DFT results

| Crystal | Space group | System | Functional | Remark | Result | lab value |
|---|---|---|---|---|---|---|
| CsLiTeBr4Cl2 | C2 | - | GW (G0W0 from r2SCAN) | - | calculated band gap Eg 4.56 eV | - |
| ordered Ga0.5Al0.5As | P-4m2 | applied [100]–[001] shear of +1.8% | DFT (PBEsol) | - | calculated band gap Eg 0.99 eV | - |
| PtZn7Cd | Fmm2 | - | MACE-MPA-0 (machine-learned potential) | - | average volume per atom 15.3 Å³/atom | - |
| Ba2BiSbO6 | R-3 | - | DFT (r2SCAN) | - | formation energy from the elements -2.29 eV/atom | - |
| La4Zn2In | R-3m | - | DFT (LDA) | - | average volume per atom 27.9 Å³/atom | - |
| Cu2GeS3 | Imm2 | +4.5% biaxial strain in the (100) plane | WC | - | near-Fermi-level density of states (DOS, window half-width ≈ 0.2 eV) 0.063 states/eV per atom | - |
| HfTiGe2O8 | Imm2 | (001) in-plane biaxial strain of +1.5%, no out-of-plane cell relaxation | BEEF-vdW | - | strain-induced change in total energy 5.305 meV atom⁻¹; avg. in-plane stress (+ = tension) 5.475 GPa | - |
| SbAsTe3 | C2/m | - | HSE06+D3(BJ) | - | calculated band gap Eg 0.47 eV | - |
| MoNi2 | P6/mmm | - | EAM (force field) | - | frequency of the lowest Γ-point optical mode (negative values denote imaginary frequencies) -28.16 cm^-1 | - |
| TiTaCo2Al4 | Pmm2 | +1.5% (010) biaxial strain | DFT (PBEsol) | - | near-Fermi-level density of states (DOS, window half-width ≈ 0.2 eV) 0.489 states/eV per atom; strain-induced change in total energy 5.163 meV atom⁻¹; avg. in-plane stress (+ = tension) 3.760 GPa | - |
| Hg2Zn2STe3 | R3m | - | PET-OMAD-S (machine-learned potential) | without LO-TO splitting | highest-frequency Γ mode without LO–TO splitting 260 cm^-1 | - |
| TlInS | C2/m | - | hybrid DFT (HSE06) | doubtful: it includes the strain energy of another functional's geometry | formation energy from the elements -0.34 eV/atom | - |
| C28H16N2 | C2/c | - | DFT (LDA) | doubtful | directionally averaged hole effective mass (harmonic mean) 5.110 m_e | - |
| hexagonal La2O3 | P-3m1 | - | hybrid DFT (HSE06) | - | average volume per atom 16.3 Å³/atom | La2O3 (Ia-3): volume = 18.62 Å³/atom (diffraction) |
| urea (CH4N2O) | - | pressurized to 4 GPa | HSE06+D3 | - | average volume per atom 7.7 Å³/atom | CH4N2O (P-421m) at ambient pressure: volume = 9.11 Å³/atom (293 K, diffraction) |
| Y5Rh2O12 | C2/m | - | DFT (r2SCAN) | - | average volume per atom 13.1 Å³/atom | - |